- Mg5Cd3Hf4O16 in C2: r²SCAN shear modulus of elasticity 57 GPa, Young's modulus of elasticity 151 GPa
- Co2SiN3 in Cmc21: r²SCAN bulk modulus B 195 GPa
- SnBe2SiAs4 in Pc, no. 7, H interstitial: r2SCAN+rVV10, against HSE06's band edges donor ionization energy ΔE_D from the conduction band edge 0.85 eV, acceptor ionisation energy (E_A − E_V) 0.60 eV, deepest defect level measured from the nearest band edge 0.60 eV, E_f(H_i⁺, E_F = E_VBM) 1.32 eV
- Ru2WAl in Fm-3m, no spin: r²SCAN formation energy per atom -0.35 eV/atom
- (221)-oriented TaBaO3 surface in Pm-3m, no. 221: r²SCAN specific surface energy 1.32 J m-2
- Tl2C2O4 (thallium(I) oxalate) in Pbam, no. 55, (001) slab: r2SCAN+rVV10 specific surface energy 0.30 J m-2
- Hf5Ca3O3N5 in P4/mmm, no. 123: r²SCAN shear modulus of elasticity 126 GPa, Young's modulus of elasticity 310 GPa
- TiPt2Zn in Pmmn, (001) surface: RPBE E_ads(H) from RPBE -0.06 eV
- MgGe2Si6Se2 in P-3m1, no. 164: r2SCAN+rVV10 formation energy per atom -0.32 eV/atom
- C (carbon) in Immm, no. 71: HSE06 calculated E_gap 1.36 eV [expt.: C (diamond): band gap = 5.47 eV (near room temperature)]
- CuAg2AsO4 in P1, no. 1: r²SCAN volumetric mass density 6.44 g/cm^3, signed distance to the hull of all other phases (positive above) 71 meV atom⁻¹, atomisation energy per atom 3.75 eV/atom
- ThTe2 (thorium ditelluride) in P-3m1, no. 164: a fit to the RPA's screening (on r2SCAN's bands) screening parameter 1.17 Å⁻¹
- Ga12O17 in P-1, no. 2: r²SCAN net spin moment 0.00 Bohr magnetons per atom
- (100)-oriented rock-salt chromium nitride surface: r²SCAN vacuum work function 3.57 eV
- (11-21)-oriented AlGa5Sb5As surface in P3m1, no. 156: r2SCAN+rVV10 specific surface energy 0.71 J m-2
- Na2Si25C24H15I in P1, no. 1: r2SCAN+rVV10 self-trapping energy for holes 0.99 eV, depth of the in-gap state of the self-trapped hole 2.05 eV
- RaGe4O9 in P-6c2, no. 188: HSE06 calculated E_gap 4.77 eV
- Ca2MgWO6 (calcium magnesium tungstate) in P21/c, no. 14: HSE06 volume 11.6 Å3/atom [expt.: volume = 11.60 Å³/atom (293 K, diffraction)]
- CuPd2WTe4 in P-42m, (100) surface: r2SCAN+rVV10 specific surface energy 0.59 J m-2
- Ti2Cu4Pb in Cmcm: r²SCAN formation energy per atom 0.06 eV/atom
- NiTe (nickel(II) telluride) in R3m, no. 160: r²SCAN bulk modulus B 92 GPa [expt.: NiTe (P63/mmc): bulk modulus = 103 GPa]
- Ti5Hf4Sr6O24 in Cm, no. 8: HSE06 calculated min. direct gap 3.90 eV, calculated band gap with SOC 3.60 eV
- (311)-oriented Ni7O8 surface in Fm-3m, no. 225: r²SCAN (remark: may be polar) specific surface energy 1.75 J m-2
- Be2YbN2 in I4/mcm, no. 140: r²SCAN formation energy per atom -1.26 eV/atom